Simulation summary

At the HSE06+D3 level, OsO4 [I-42m] shows a calculated band gap of 4.60 eV.

According to evGW0@PBEsol, ordered Zr0.5Ti0.5O2 [C2] ((001) plane strained biaxially by -3%) has a calculated band gap of 4.80 eV. Experimentally, unstrained Zr0.5Ti0.5O2 (alloy, Pbcn) has a band gap of 3.65 eV (diffuse reflectance at room temperature).

At the HSE level, AgCu2Al3 [P-3m1] shows a calculated band gap of 0.00 eV.

According to HSE, LaLuNiCu [Amm2] has a calculated band gap of 0.00 eV.

According to HISS, InSb [I4/m] has a calculated band gap of 0.00 eV. Measurements on InSb (F-43m) find a band gap of 0.17 eV (298 K, direct).

According to HSE, MgLaCu2Ge2 [P-3m1] has a calculated band gap of 0.00 eV.

According to WC, CdSnP2 [I-42d] (at the lattice parameters of CdGeP2) has a calculated band gap of 0.84 eV. In experiments on unstrained CdSnP2 (chalcopyrite, I-42d), the band gap is 1.17 eV.

At the GW (G0W0@r2SCAN) level, CaZn3Te4 [P-4m2] shows a calculated band gap of 2.34 eV.

According to DD-RSH-CAM, Mg3Cd3Se5Te [P3m1] has a calculated band gap of 1.89 eV.

At the HSE level, CdHg6Se5Te2 [R3m] shows a calculated band gap of 0.00 eV.

According to LDA, Sr2Ir3Au [R-3m] has a calculated band gap of 0.00 eV.

At the HSE12s level, CaLi2 [Fd-3m] (at the lattice parameters of CaAl2) shows a calculated band gap of 0.00 eV.